[r2SCAN+rVV10] tetragonal ordered Rb0.5K0.5Sn in I4_1/acd: density = 3.83 g/cm³, energy above competing phases = 1 meV/atom, cohesive energy = 2.55 eV/atom
[HSE] MoO3-II in P21/m: calculated least direct gap = 4.04 eV, calculated band gap with spin-orbit coupling = 3.06 eV; vs observed: MoO3 (orthorhombic alpha-MoO3, Pnma): smallest direct gap = 3.2 eV (nanostructure, diffuse reflectance spectroscopy), band gap = 3.2 eV
[r2SCAN+U] orthorhombic BiCoGeO5 in Pbam: mass that the first step gives off as O2 = 1.3 %
[r²SCAN] orthorhombic Pt4Ge in Cmmm, (010) facet: work function = 5.22 eV
[GGA-PBEsol] LaWCoNiSi2 in P3m1: density = 8.59 g/cm³, energy above competing phases = 109 meV/atom, states at Fermi level = 0.44 per eV per atom
[r²SCAN] rhombohedral Mg2TiB4 in R-3m: density = 3.07 g/cm³, energy above competing phases = 38 meV/atom, cohesive energy = 5.21 eV/atom, states at Fermi level = 0.15 per eV per atom
[r²SCAN] tetragonal Ta10NbPd in P4/mmm: phonon-limited resistivity at 300 K = 25.4 μΩ cm
[r2SCAN+U] Ca2MnMoO6 in P21/c: net magnetic moment = 0.00 μB/atom
[r2SCAN+rVV10] Mg2PdTe2 in I-42d, neutral Mg vacancy: change of the net moment by a vacancy = 0.00 μB
[r²SCAN] orthorhombic PbNiO2 in Imma: density = 9.31 g/cm³, energy above competing phases = 119 meV/atom, cohesive energy = 4.38 eV/atom
[r²SCAN] Zr8Zn24H in P4/mmm: net magnetic moment = 0.00 μB/atom
[r2SCAN+U+rVV10] tetragonal CrOF3 in P4_1, (110) facet: surface energy = 0.39 J/m2
[r²SCAN] NiSn2 in Fm-3m: formation energy = -0.13 eV/atom
[r²SCAN] Ti6CN5 in C2/m, (10-1) surface: work function = 2.94 eV
[r2SCAN+rVV10] tetragonal Li2Pd5AlI4 in I4/mmm: formation energy = -0.72 eV/atom
[r2SCAN+rVV10] orthorhombic Ca3MgSe4 in Cmmm: volume = 24.4 Å³/atom
[HSE06, as a correction to r2SCAN] rhombohedral LaAgO2 in R-3m, (01-12) facet, against: InP: ionisation energy by HSE06 = 5.72 eV, electron affinity by HSE06 = 1.49 eV
[r2SCAN+rVV10] cubic PbHg26Cd6Se32 in P-43m: density = 7.54 g/cm³, energy above competing phases = 71 meV/atom, cohesive energy = 2.08 eV/atom, states at Fermi level = 0.05 per eV per atom
[r²SCAN] tetragonal Ta2NbW2Re4 in I4/mmm, (114) facet: work function = 4.26 eV
[the study of adsorption in HSE06+D4 (starting from r2SCAN+rVV10's structures)] Ni12In6TaTe12 in P21/m, (010) surface: adsorption energy of C by HSE06+D4 = 3.56 eV
[GGA-PBEsol] monoclinic ordered K0.5Li0.5YGeS3 in P2_1/m: formation energy = -1.34 eV/atom
[r²SCAN] rhombohedral LuIn3O6 in R32: formation energy = -2.32 eV/atom
[HSE] orthorhombic ordered BeTe0.5S0.5 in Pna2_1: calculated band gap = 3.56 eV
[HSE] normal spinel Mg2TiO4: volume = 10.5 Å³/atom
[the study of adsorption in HSE06 (starting from r2SCAN's structures)] triclinic MnGa3O6 in P-1, (001) facet, slab: large: adsorption energy of OH by HSE06 = 1.47 eV
[optB86b-vdW] Nb3Si2Se4S2F6 in P3: formation energy = -1.90 eV/atom
[r²SCAN] orthorhombic BaSc8Sn2Te8 in Cmcm: surface energy of the lowest termination of the easiest face = 0.28 J/m², work function of the lowest termination of the easiest face = 4.63 eV
[r²SCAN] hexagonal ThC in P6_3/mmc: volume = 19.2 Å³/atom; vs observed: ThC (Fm-3m): volume = 24.46 Å³/atom (diffraction)
[r2SCAN+rVV10] gamma-InSe in R3m, neutral vacancy on the Se sublattice: change of the net moment by a vacancy = 0.00 μB
[r²SCAN] orthorhombic Rh3Ta4O12 in Immm: volume = 11.6 Å³/atom
[r²SCAN] Ga3SnRu4(BO3)8 in P-1: volume = 9.1 Å³/atom
[GGA-PBEsol] tetragonal Sc5Hf2Ta3Os10 in I4/mmm, (101) facet: surface energy = 2.96 J/m2